DFT results

BiTeI, 2D sheet, +1.5% biaxial strain in its plane by PBE (remark: doubtful) → electron affinity 4.34 eV
TiZrC₂ (space group P4/mmm) by PBE → energy of formation -0.81 eV per atom
CdAl₂GeO₆ (space group R3), +2.25% shear strain between [1-100] and [11-20] by PBE → mean distance to the nearest neighbour 1.916 Å, shortest distance from Ge to its first shell of neighbours 1.893 Å, longest distance from Ge to its first shell of neighbours 2.033 Å
MnSb (space group P6₃/mmc), at 7.5 GPa by TPSS → density of states within about 0.2 eV of the Fermi level 1.052 states/eV per atom, mean Fermi velocity 2.601 10⁵ m/s, spin polarisation near the Fermi level -56.09 %, largest spin moment on one atom 2.332 μB [measured: MnSb (NiAs type, P63/mmc) at ambient pressure: ordered moment = 3.3 μB (powder, for Mn, 293 K, magnetic form factor extrapolated to zero scattering vector, neutron diffraction)]
K₃TaBi₂O₉ (space group P4/mmm) by PBEsol → lattice constant a 4.124 Å, lattice constant c 12.40 Å, density 6.771 g/cm³, mean distance to the nearest neighbour 2.208 Å
LuGa₂AlO₆ (space group Cm) by PBEsol → volume 11.4 Å³ per atom
Sr₂TiHfO₆ (space group Amm2), -2% biaxial strain in the (001) plane by PBE → longest distance from Sr to its first shell of neighbours 3.250 Å, strain normal to the (001) plane 1.551 %
PtPdMn₄ (space group R3̄m) by RPBE (remark: not the ground state; doubtful: it includes the strain energy of another functional's geometry) → energy of formation 0.19 eV per atom
SD-Li₂PNO₂, +3% biaxial strain in the (010) plane by revPBE+D3(BJ) (remark: doubtful) → hole mass (harmonic mean over directions) 5.865 m_e
GeSi7 (space group Amm2), +1% biaxial strain in the (100) plane, other dimensions held by LDA → hole mass (harmonic mean over directions) 0.202 m_e, energy relative to the unstrained cell 2.893 meV/atom, mean in-plane stress, positive in tension 2.276 GPa
RhCoAs (space group Pnma) by PBE → net moment 0.14 μB per atom
PbCdSSe (space group R3m), at 4 GPa by PET-OMat-S (machine-learned potential) (remark: without LO-TO splitting) → top optical phonon 222 cm⁻¹
YFe₃ (space group R3̄m), -0.8% biaxial strain in the (0001) plane by PBE → density of states within about 0.4 eV of the Fermi level 1.017 states/eV per atom, spin polarisation near the Fermi level -16.69 %, largest spin moment on one atom 2.205 μB, energy relative to the unstrained cell 1.236 meV/atom, mean in-plane stress, positive in tension -1.529 GPa [measured: unstrained YFe3 (R-3m): ordered moment = 1.77 μB (polycrystal, for Fe, 2 K, mean over Fe sites)]
TiMo₃C₄ (space group C2/m), +0.5% biaxial strain in the (001) plane by PBEsol → lattice constant a 10.23 Å, lattice constant b 3.049 Å, lattice constant c 5.268 Å, density 7.883 g/cm³, mean distance to the nearest neighbour 2.139 Å, shortest distance from Mo to its first shell of neighbours 2.122 Å
Li₂TaNbO₆ (space group R3) by revPBE → hole mass (harmonic mean over directions) 1.863 m_e
rock-salt NbC, -4.5% biaxial strain in the (111) plane, other dimensions held by MACE-MPA-0 (machine-learned potential) → energy relative to the unstrained cell 123.4 meV/atom, mean in-plane stress, positive in tension -41.90 GPa